We ran DFT (r2SCAN) on HfTiCoNi (Amm2) (on the lattice of HfZrCoNi) (remark: without LO-TO splitting) and found that its highest zone-center phonon frequency is 211 cm-1.
We ran DFT-PBEsol on SrCuBi (P6_3/mmc, #194) (remark: without LO-TO splitting) and found that its highest zone-center phonon frequency is 163 cm-1.
When RbTlSe (R3m) is calculated with DFT (r2SCAN) (remark: without LO-TO splitting), the highest zone-center phonon frequency is 130 cm-1.
We ran SevenNet-l3i5 (machine-learned potential) on Mg2TiZn6 (P6/mmm, #191) (remark: without LO-TO splitting) and found that its highest zone-center phonon frequency is 200 cm-1.
We ran DFT (LDA) on ordered VW0.5Mo0.5 (Fm-3m, #225) (at 3 GPa) (remark: without LO-TO splitting) and found that its highest zone-center phonon frequency is 304 cm-1.
When AgInCl4 (I-4, #82) (at 3 GPa) is calculated with DFT-PBEsol (remark: without LO-TO splitting), the highest zone-center phonon frequency is 321 cm-1.
When MgSnF6 (Fm-3m, #225) is calculated with PET-MAD-S 1.6 (machine-learned potential) (remark: without LO-TO splitting), the highest zone-center phonon frequency is 663 cm-1.
We ran DFT (r2SCAN) on MgCd3Hg2S6 (P3m1) (+1.6% uniaxial strain along [11-20]) (remark: without LO-TO splitting) and found that its highest zone-center phonon frequency is 363 cm-1.
When CrIr3 (Pm-3m, #221) (+1% uniaxial strain along [111]) is calculated with DFT-PBEsol (remark: without LO-TO splitting), the highest zone-center phonon frequency is 190 cm-1.
In the lab, MoO2 (monoclinic, P21/c) shows a highest zone-centre phonon of 740 cm⁻¹ (film, Raman spectroscopy). When tetragonal MoO2 is calculated with DFT (r2SCAN) (remark: without LO-TO splitting), the highest zone-center phonon frequency is 604 cm-1.
We ran MACE-MPA-0 (machine-learned potential) on Ca2PdZnP2 (P-6m2, #187) (remark: without LO-TO splitting) and found that its highest zone-center phonon frequency is 286 cm-1.
We ran DFT-PBEsol on LiCaAs (P6_3/mmc, #194) (remark: without LO-TO splitting) and found that its highest zone-center phonon frequency is 438 cm-1.
In the lab, unstrained MgO (rocksalt, Fm-3m) shows a highest zone-centre phonon of 396 cm⁻¹ (single crystal, 300 K, infrared spectroscopic ellipsometry). When MgO (+1.5% uniaxial strain along [111]) is calculated with DFT (r2SCAN) (remark: without LO-TO splitting), the highest zone-center phonon frequency is 397 cm-1.
When YTiAl4 (F-43m, #216) is calculated with N12 (remark: without LO-TO splitting), the highest zone-center phonon frequency is 459 cm-1.
When NiSnF6 (R-3, #148) (-3% uniaxial strain along [0001], other dimensions held) is calculated with MACE-MPA-0 (machine-learned potential) (remark: without LO-TO splitting), the highest zone-center phonon frequency is 602 cm-1.
We ran GFN1-xTB (tight binding) on In3PAs2 (Cmc21) (remark: without LO-TO splitting) and found that its highest zone-center phonon frequency is 335 cm-1.
When Ti2MoAlN2 (Imm2, #44) (at 16 GPa) is calculated with DFT (r2SCAN) (remark: without LO-TO splitting), the highest zone-center phonon frequency is 725 cm-1.
When PtZnSi4N4 (P42/mcm) is calculated with DFT-PBEsol (remark: without LO-TO splitting), the highest zone-center phonon frequency is 1308 cm-1.
We ran HSEsol on HfCuGeSi (P4/nmm, #129) (remark: without LO-TO splitting) and found that its highest zone-center phonon frequency is 357 cm-1.
We ran MACE-MPA-0 (machine-learned potential) on Ti4Ta4SiGe3 (Amm2) (on the lattice of Zr4Ta4SiGe3) (remark: without LO-TO splitting) and found that its highest zone-center phonon frequency is 284 cm-1.
When CsRbK2OI2 (I4mm, #107) is calculated with DFT (LDA) (remark: without LO-TO splitting), the highest zone-center phonon frequency is 277 cm-1.
We ran N12 on NaLuO2 (P6_3/mmc, #194) (at 4 GPa) (remark: without LO-TO splitting) and found that its highest zone-center phonon frequency is 528 cm-1.
When Mg2HfZn6 (P6/mmm) is calculated with SevenNet-l3i5 (machine-learned potential) (remark: without LO-TO splitting), the highest zone-center phonon frequency is 202 cm-1.
We ran MACE-MPA-0 (machine-learned potential) on K3TaSeTe3 (R3m, #160) (+2.4% uniaxial strain along [1-100], other dimensions held) (remark: without LO-TO splitting) and found that its highest zone-center phonon frequency is 270 cm-1.